At the PET-OMat-S (machine-learned potential) level, 15R-ZnS (R3m, no. 160) (uniaxial strain ε = +1.5% along [0001]) shows a mean atomic volume of 20.4 Å³/atom. As measured, unstrained ZnS (15-layer polytype, R3m) has a volume of 19.85 Å³/atom (diffraction). According to vdW-DF3-opt1, Sc₂CI₂ (P3̄m1, no. 164) has a calculated band gap Eg of 0.00 eV. At the r2SCAN meta-GGA level, BaSe (P6₃mc, no. 186) shows a mean atomic volume of 43.2 Å³/atom. In experiments on BaSe (Fm-3m), the volume is 35.94 Å³/atom (diffraction). At the DFT (PBEsol) level, SrGa₂O₄ (Pnma, no. 62) (in the CaGa₂O₄ lattice) shows a calculated min. direct gap of 3.366 eV. At the DFT (PBEsol) level, MnFePtCo (Imm2, no. 44) (uniaxial strain ε = -1.2% along [100]) shows a calculated band gap Eg of 0.00 eV. At the HISS level, Pd2NiSn4 (R-3m) (+1.5% uniaxial strain along [1-100]) shows a calculated band gap Eg of 0.00 eV. At the HSE06 hybrid DFT level, La₄AgZn₂Al (C2, no. 5) shows a calculated band gap Eg of 0.00 eV. At the r2SCAN meta-GGA level, a 2D sheet of WMoS₃Te (biaxial strain ε∥ = +0.8%) (remark: doubtful) shows an E_vac − E_VBM of 5.98 eV. At the DFT (PBEsol) level, MgLa2SiO6 (R-3) (-1.2% biaxial strain in the (0001) plane) shows a directionally averaged hole effective mass (harmonic mean) of 1.730 m_e, an E_strained − E_unstrained of 3.932 meV atom⁻¹ and an average in-plane stress (σxx + σyy)/2 (tensile > 0) of -4.547 GPa. According to r²SCAN+D3(BJ), C₆H₁₀INO₂ (P1̄, no. 2) (2 GPa) has a mean atomic volume of 8.8 Å³/atom. Measurements on C6H10INO2 (P-1) at ambient pressure find a volume of 10.57 Å³/atom (293 K, diffraction). According to PET-MAD-S 1.6 (machine-learned potential), Fr2PtF6 (Fm-3m) has a bulk modulus of 28 GPa. At the r2SCAN meta-GGA level, Sr₂CaNP (Imma, no. 74) (in the Sr₂CaNAs lattice) shows a me* of 0.25 m_e. According to r²SCAN+D3(BJ)-ATM, C₂₄H₂₀Si (P4̄2₁c, no. 114) (biaxially strained by -1% in the (110) plane) has a directionally averaged hole effective mass (harmonic mean) of 2.652 m_e. At the r2SCAN meta-GGA level, In₄Hf₂GeO₁₂ (P1, no. 1) (in the In₄Hf₂SnO₁₂ lattice) shows a nearest-neighbor distance averaged over all atoms of 2.025 angstrom and an average Ge-site bond length (6 nearest neighbors) of 2.053 angstrom. At the TM level, FePd₇ (Fm3̄m, no. 225) (biaxially strained by +2.25% in the (110) plane) shows a density of electronic states g(E) within roughly 0.2 eV on either side of the Fermi level of 1.213 states/eV per atom, a spin polarization near the Fermi level of -41.53 % and a max. atomic spin moment ms of 3.381 μB. At the PET-OMat-S (machine-learned potential) level, CeLu₂In₃ (P4/mmm, no. 123) shows an E_form of -0.40 eV per atom.